- In2Ga5N5Sb2 in R3m: SevenNet-0 (machine-learned potential) (remark: without LO-TO splitting) highest zone-center phonon frequency 628 cm-1
- C28H18N2O2 in P21/c, no. 14, pressurized to 6 GPa: MACE-MPA-0+D3(BJ) (machine-learned potential) (remark: without LO-TO splitting) highest zone-center phonon frequency 3296 cm-1; vs experimental value: C28H18N2O2 (P21/c) at ambient pressure: highest zone-centre phonon = 3376 cm⁻¹ (powder, infrared absorption in KBr)
- InGaAlP3 in P3m1: PET-MAD-S 1.6 (machine-learned potential) (remark: without LO-TO splitting) highest zone-center phonon frequency 439 cm-1
- O6 Ru1 Ti2 in P312, no. 149: SevenNet-l3i5 (machine-learned potential) (remark: without LO-TO splitting) highest zone-center phonon frequency 688 cm-1